Relaxed structures from a DFT study of Br on Sb's site in InSb (F-43m)

They can include metastable forms and reference structures, such as a clean host or a free molecule. Learned potentials proposed many of the starting structures, and made any amorphous part.

A periodic cell (BrIn27Sb26), relaxed in HSE06:
54
Lattice="9.7811 0 -9.7811 0 9.7811 -9.7811 9.7811 9.7811 0" pbc="T T T"
Sb 14.766 14.763 -17.853
Sb 17.876 17.97 -17.829
In 16.13 19.479 -16.191
Sb 11.078 14.387 -14.969
Sb 11.408 8.183 -14.705
Sb 8.103 11.349 -14.718
Sb 14.757 11.475 -14.582
Sb 17.935 14.708 -14.646
Sb 14.459 17.845 -14.628
In 12.876 13.114 -13.19
In 13.043 6.55 -13.051
In 9.875 16.265 -13.058
In 9.749 9.79 -13.046
In 16.22 16.305 -13.049
In 12.917 19.532 -12.94
Sb 5.02 11.348 -11.528
Sb 14.508 14.695 -11.489
Sb 11.437 4.888 -11.401
Sb 8.148 8.105 -11.444
Sb 14.676 8.168 -11.406
Sb 11.406 11.413 -11.447
Sb 17.918 11.511 -11.392
Sb 8.181 14.69 -11.415
Sb 11.188 18.109 -11.228
In 9.775 6.515 -9.769
In 6.565 9.748 -9.773
In 13.041 9.814 -9.781
In 9.791 13.032 -9.795
In 16.205 13.156 -9.847
In 12.928 16.378 -9.841
In 9.611 0.452 -9.322
Br 2.708 11.108 -8.483
Sb 8.164 4.844 -8.172
Sb 5.003 7.995 -8.196
Sb 11.419 8.147 -8.165
Sb 8.184 11.39 -8.156
Sb 14.692 11.422 -8.159
Sb 11.407 14.676 -8.162
In 9.571 2.576 -7.16
In 6.608 6.448 -6.472
In 12.858 6.379 -6.483
In 9.8 9.761 -6.509
In 6.591 13.028 -6.518
In 13.05 13.038 -6.544
In 9.782 16.297 -6.535
In 3.646 9.564 -6.338
Sb 4.882 4.887 -4.887
Sb 8.189 8.134 -4.861
Sb 11.422 11.415 -4.894
In 0.022 3.274 -3.278
In 6.602 3.293 -3.321
In 6.595 9.775 -3.2
In 3.684 3.486 -0.239
In 6.583 6.585 -0.007

A periodic cell (BrIn27Sb26, charge -2), relaxed in HSE06:
54
Lattice="9.7811 0 -9.7811 0 9.7811 -9.7811 9.7811 9.7811 0" pbc="T T T"
In 16.383 16.369 -19.542
In 10.333 10.048 -19.023
Sb 18.039 17.97 -17.957
Sb 14.811 14.668 -17.912
In 12.436 10.14 -16.896
In 13.009 16.167 -16.328
In 16.272 19.428 -16.347
In 19.496 16.255 -16.234
Sb 14.445 11.088 -14.897
Sb 11.432 8.222 -14.813
Sb 17.917 14.491 -14.666
Sb 14.665 17.797 -14.685
Sb 8.098 11.28 -14.64
Sb 11.424 14.667 -14.527
In 13.101 12.841 -13.129
In 13.009 19.428 -13.071
In 9.81 9.65 -13.03
In 16.307 9.964 -13.036
In 6.519 13.017 -13.048
In 16.301 16.149 -13.047
In 9.8 16.372 -12.952
Sb 11.405 4.919 -11.58
Sb 14.718 8.135 -11.462
Sb 4.932 11.281 -11.464
Sb 8.148 8.024 -11.415
Sb 11.399 11.344 -11.408
Sb 14.682 14.492 -11.431
Sb 8.154 14.648 -11.406
Sb 11.402 17.964 -11.306
Sb 18.151 11.124 -11.196
In 9.803 6.394 -9.767
In 13.053 9.689 -9.805
In 16.386 12.862 -9.834
In 9.8 13.017 -9.764
In 13.123 16.255 -9.843
In 6.539 9.652 -9.749
Br 11.299 3.332 -8.264
Sb 7.986 4.925 -8.165
Sb 11.407 8.066 -8.155
Sb 8.16 11.345 -8.159
Sb 14.657 11.346 -8.155
Sb 11.412 14.69 -8.155
Sb 4.751 8.233 -8.124
In 6.406 6.623 -6.54
In 9.763 9.689 -6.506
In 6.434 12.838 -6.459
In 13.022 13.016 -6.544
In 9.464 3.544 -6.22
Sb 4.88 4.873 -4.906
Sb 11.416 11.344 -4.905
Sb 8.104 8.136 -4.842
In 3.242 6.619 -3.38
In 9.734 12.861 -3.182
In 3.567 3.543 -0.317

A periodic cell (BrIn27Sb26, charge -1, net moment 1 μB), relaxed in HSE06:
54
Lattice="9.7811 0 -9.7811 0 9.7811 -9.7811 9.7811 9.7811 0" pbc="T T T"
Sb 14.714 14.761 -17.872
Sb 17.84 17.987 -17.877
In 9.966 12.328 -16.896
In 19.485 16.297 -16.347
In 16.151 19.498 -16.192
Sb 11.095 14.432 -14.934
Sb 8.151 11.414 -14.806
Sb 11.337 8.179 -14.722
Sb 17.891 14.693 -14.654
Sb 14.711 11.469 -14.583
Sb 14.473 17.87 -14.621
In 12.878 13.132 -13.159
In 12.999 6.562 -13.075
In 9.687 9.821 -13.067
In 19.511 13.015 -13.054
In 9.942 16.3 -13.01
In 16.21 16.307 -13.034
Sb 5.03 11.383 -11.553
Sb 11.375 11.416 -11.453
Sb 11.372 4.898 -11.436
Sb 8.132 8.116 -11.427
Sb 14.643 8.167 -11.423
Sb 17.904 11.454 -11.356
Sb 8.163 14.716 -11.435
Sb 14.529 14.688 -11.448
Sb 11.203 18.142 -11.194
In 6.462 3.365 -9.81
In 16.326 6.575 -9.792
In 6.521 9.755 -9.764
In 13.017 9.818 -9.788
In 9.754 13.045 -9.807
In 12.939 16.39 -9.822
In 9.722 6.487 -9.736
In 9.735 0.448 -9.291
Br 3.003 11.023 -8.598
Sb 11.393 8.145 -8.172
Sb 8.159 11.393 -8.152
Sb 14.669 11.422 -8.156
Sb 11.376 14.684 -8.165
Sb 8.249 4.736 -8.092
Sb 5.024 7.969 -8.149
In 6.659 6.394 -6.474
In 12.862 6.412 -6.47
In 9.77 9.748 -6.502
In 6.532 13.023 -6.532
In 13.022 13.044 -6.546
In 3.604 9.545 -6.321
Sb 4.866 4.891 -4.892
Sb 11.395 11.415 -4.893
Sb 8.186 8.116 -4.833
In 6.628 3.289 -3.368
In 6.571 9.787 -3.215
In 12.917 9.768 -3.15
In 3.642 3.524 -0.294

A periodic cell (BrIn27Sb26, charge +2), relaxed in DD-RSH-CAM:
54
Lattice="9.7811 0 -9.7811 0 9.7811 -9.7811 9.7811 9.7811 0" pbc="T T T"
Br 11.385 11.277 -17.933
Sb 14.712 14.683 -17.877
Sb 17.929 17.906 -17.898
Sb 11.376 8.117 -14.667
Sb 8.15 11.347 -14.673
Sb 14.704 11.464 -14.657
Sb 11.473 14.676 -14.653
Sb 17.935 14.69 -14.671
Sb 14.681 17.932 -14.675
In 6.534 13.032 -13.06
In 6.526 6.529 -13.045
In 9.804 9.773 -13.012
In 13.051 13.029 -12.997
Sb 11.361 4.898 -11.456
Sb 14.675 8.144 -11.415
Sb 8.151 8.152 -11.42
Sb 4.918 11.349 -11.443
Sb 11.423 11.401 -11.4
Sb 17.925 11.455 -11.438
Sb 8.155 14.652 -11.425
Sb 14.679 14.693 -11.42
Sb 11.451 17.908 -11.432
In 9.794 6.549 -9.789
In 6.563 9.778 -9.766
In 13.049 9.765 -9.787
In 9.785 13.031 -9.8
In 16.259 13.023 -9.796
In 13.029 16.265 -9.773
Sb 8.133 4.894 -8.224
Sb 4.9 8.129 -8.194
Sb 11.42 8.151 -8.161
Sb 8.183 11.403 -8.159
Sb 14.657 11.405 -8.165
Sb 11.416 14.635 -8.165
In 6.528 6.508 -6.516
In 13.044 6.548 -6.527
In 9.793 9.764 -6.535
In 16.27 9.779 -6.545
In 6.587 13.025 -6.529
In 13.054 13.034 -6.528
In 9.803 16.254 -6.547
In 9.646 3.401 -6.39
In 3.393 9.655 -6.384
Sb 4.901 4.871 -4.903
Sb 8.163 8.144 -4.914
Sb 11.416 11.402 -4.928
In 3.296 6.509 -3.271
In 9.764 6.511 -3.271
In 6.535 9.741 -3.271
In 13.027 9.777 -3.307
In 9.791 13.02 -3.322
In 3.454 3.445 -0.192
In 9.669 9.658 -0.122
In 6.534 6.512 -0.03

A periodic cell (BrIn27Sb26, charge +1, net moment 1 μB), relaxed in DD-RSH-CAM:
54
Lattice="9.7811 0 -9.7811 0 9.7811 -9.7811 9.7811 9.7811 0" pbc="T T T"
Br 11.41 11.304 -17.956
Sb 14.685 14.671 -17.922
Sb 17.923 17.904 -17.909
Sb 11.384 8.131 -14.671
Sb 8.157 11.384 -14.683
Sb 14.688 11.437 -14.679
Sb 11.443 14.67 -14.68
Sb 17.932 14.672 -14.675
Sb 14.681 17.929 -14.681
In 6.527 6.524 -13.047
In 9.793 9.786 -13.031
In 13.044 13.033 -13.032
Sb 11.398 4.894 -11.432
Sb 14.673 8.138 -11.422
Sb 8.159 8.151 -11.425
Sb 4.907 11.387 -11.432
Sb 11.422 11.406 -11.411
Sb 17.92 11.441 -11.442
Sb 8.156 14.652 -11.43
Sb 14.681 14.67 -11.426
Sb 11.454 17.902 -11.443
In 9.795 6.539 -9.798
In 6.555 9.79 -9.795
In 13.049 9.77 -9.793
In 9.784 13.031 -9.793
In 16.291 13.039 -9.781
In 13.043 16.265 -9.78
Sb 8.16 4.898 -8.192
Sb 4.912 8.135 -8.203
Sb 11.425 8.147 -8.163
Sb 8.171 11.404 -8.157
Sb 14.669 11.404 -8.167
Sb 11.417 14.644 -8.16
In 9.715 3.32 -6.468
In 6.522 6.509 -6.531
In 13.053 6.53 -6.529
In 9.796 9.764 -6.537
In 16.289 9.783 -6.533
In 6.553 13.034 -6.54
In 13.052 13.026 -6.529
In 9.797 16.264 -6.535
In 3.352 9.667 -6.449
Sb 4.899 4.878 -4.911
Sb 8.16 8.139 -4.915
Sb 11.415 11.402 -4.913
In 6.527 3.253 -3.283
In 3.282 6.508 -3.282
In 9.772 6.504 -3.277
In 6.524 9.746 -3.279
In 13.051 9.785 -3.292
In 9.8 13.036 -3.293
In 3.339 3.32 -0.09
In 9.679 9.652 -0.126
In 6.531 6.502 -0.03

A periodic cell (BrIn27Sb26), relaxed in DD-RSH-CAM:
54
Lattice="9.7811 0 -9.7811 0 9.7811 -9.7811 9.7811 9.7811 0" pbc="T T T"
Sb 14.765 14.767 -17.847
Sb 17.878 17.974 -17.832
In 16.129 19.476 -16.185
Sb 11.054 14.375 -14.983
Sb 11.404 8.189 -14.71
Sb 8.11 11.356 -14.724
Sb 14.755 11.48 -14.577
Sb 17.935 14.71 -14.645
Sb 14.448 17.842 -14.627
In 12.865 13.122 -13.199
In 13.035 6.552 -13.051
In 9.888 16.262 -13.06
In 9.748 9.794 -13.046
In 16.217 16.306 -13.049
In 12.91 19.528 -12.933
Sb 5.019 11.346 -11.531
Sb 14.501 14.695 -11.492
Sb 11.434 4.884 -11.396
Sb 8.148 8.104 -11.445
Sb 14.674 8.167 -11.407
Sb 11.411 11.415 -11.45
Sb 17.922 11.508 -11.389
Sb 8.186 14.695 -11.417
Sb 11.171 18.116 -11.221
In 9.774 6.515 -9.766
In 6.563 9.747 -9.772
In 13.043 9.816 -9.781
In 9.792 13.032 -9.797
In 16.208 13.162 -9.849
In 12.921 16.384 -9.847
In 9.626 0.453 -9.321
Br 2.717 11.106 -8.486
Sb 8.173 4.839 -8.162
Sb 5.001 7.989 -8.197
Sb 11.422 8.147 -8.164
Sb 8.185 11.389 -8.157
Sb 14.701 11.422 -8.16
Sb 11.41 14.676 -8.164
In 9.593 2.57 -7.164
In 6.61 6.446 -6.468
In 12.848 6.37 -6.478
In 9.801 9.759 -6.508
In 6.591 13.027 -6.518
In 13.052 13.037 -6.546
In 9.781 16.297 -6.538
In 3.645 9.569 -6.341
Sb 4.878 4.888 -4.885
Sb 8.194 8.131 -4.856
Sb 11.425 11.414 -4.894
In 0.022 3.272 -3.278
In 6.605 3.296 -3.322
In 6.596 9.775 -3.199
In 3.684 3.484 -0.234
In 6.583 6.586 -0.007

A periodic cell (BrIn27Sb26, charge -2), relaxed in DD-RSH-CAM:
54
Lattice="9.7811 0 -9.7811 0 9.7811 -9.7811 9.7811 9.7811 0" pbc="T T T"
In 16.385 16.374 -19.541
In 10.339 10.065 -19.018
Sb 18.051 17.981 -17.968
Sb 14.817 14.663 -17.91
In 12.43 10.161 -16.902
In 16.272 19.425 -16.352
In 13.006 16.161 -16.33
In 19.495 16.261 -16.231
Sb 14.436 11.065 -14.906
Sb 11.444 8.236 -14.827
Sb 17.918 14.486 -14.667
Sb 14.663 17.793 -14.687
Sb 8.099 11.272 -14.641
Sb 11.425 14.662 -14.521
In 13.109 12.831 -13.136
In 13.004 19.425 -13.071
In 9.815 9.647 -13.03
In 16.306 9.977 -13.037
In 6.519 13.013 -13.048
In 16.301 16.146 -13.047
In 9.801 16.376 -12.949
Sb 11.405 4.915 -11.586
Sb 14.725 8.139 -11.468
Sb 4.931 11.274 -11.463
Sb 8.15 8.021 -11.413
Sb 11.401 11.347 -11.409
Sb 14.681 14.487 -11.43
Sb 8.153 14.649 -11.407
Sb 11.392 17.975 -11.294
Sb 18.159 11.104 -11.188
In 9.805 6.386 -9.764
In 13.055 9.688 -9.808
In 16.392 12.854 -9.84
In 9.801 13.02 -9.763
In 13.126 16.261 -9.844
In 6.538 9.649 -9.743
Br 11.296 3.343 -8.266
Sb 7.98 4.922 -8.164
Sb 11.407 8.067 -8.156
Sb 8.159 11.348 -8.157
Sb 14.657 11.349 -8.158
Sb 11.412 14.699 -8.155
Sb 4.737 8.247 -8.111
In 6.402 6.628 -6.541
In 9.76 9.688 -6.503
In 6.427 12.828 -6.451
In 13.021 13.019 -6.545
In 9.467 3.536 -6.223
Sb 4.881 4.874 -4.905
Sb 11.414 11.347 -4.905
Sb 8.097 8.14 -4.835
In 3.242 6.624 -3.383
In 9.727 12.853 -3.175
In 3.564 3.534 -0.314

A periodic cell (BrIn27Sb26, charge -1, net moment 1 μB), relaxed in DD-RSH-CAM:
54
Lattice="9.7811 0 -9.7811 0 9.7811 -9.7811 9.7811 9.7811 0" pbc="T T T"
In 9.747 10.233 -19.068
Sb 14.711 14.764 -17.866
Sb 17.843 17.993 -17.882
In 9.993 12.318 -16.9
In 19.483 16.297 -16.351
In 16.152 19.497 -16.187
Sb 11.071 14.423 -14.946
Sb 8.161 11.427 -14.819
Sb 11.33 8.185 -14.726
Sb 17.891 14.694 -14.653
Sb 14.706 11.474 -14.579
Sb 14.464 17.869 -14.62
In 12.867 13.141 -13.168
In 12.991 6.564 -13.075
In 9.684 9.827 -13.069
In 19.51 13.011 -13.054
In 9.957 16.298 -13.01
In 16.207 16.308 -13.033
In 12.911 19.546 -12.924
Sb 5.03 11.383 -11.557
Sb 11.378 11.417 -11.457
Sb 11.366 4.896 -11.433
Sb 8.132 8.117 -11.426
Sb 14.642 8.166 -11.425
Sb 8.168 14.721 -11.439
Sb 14.523 14.686 -11.449
Sb 17.909 11.448 -11.349
Sb 11.186 18.151 -11.186
In 6.467 3.371 -9.81
In 16.326 6.575 -9.792
In 6.516 9.755 -9.762
In 13.019 9.82 -9.788
In 9.755 13.046 -9.809
In 12.934 16.397 -9.828
In 9.718 6.484 -9.73
Br 3.012 11.017 -8.606
Sb 11.396 8.144 -8.172
Sb 8.161 11.392 -8.153
Sb 14.678 11.423 -8.157
Sb 11.379 14.685 -8.169
Sb 8.264 4.722 -8.077
Sb 5.023 7.963 -8.147
In 6.664 6.389 -6.472
In 12.851 6.405 -6.463
In 9.77 9.745 -6.501
In 6.531 13.022 -6.532
In 13.024 13.043 -6.549
In 3.598 9.552 -6.325
Sb 4.862 4.893 -4.89
Sb 11.398 11.413 -4.893
Sb 8.191 8.11 -4.827
In 6.632 3.292 -3.371
In 6.573 9.788 -3.216
In 3.638 3.523 -0.29
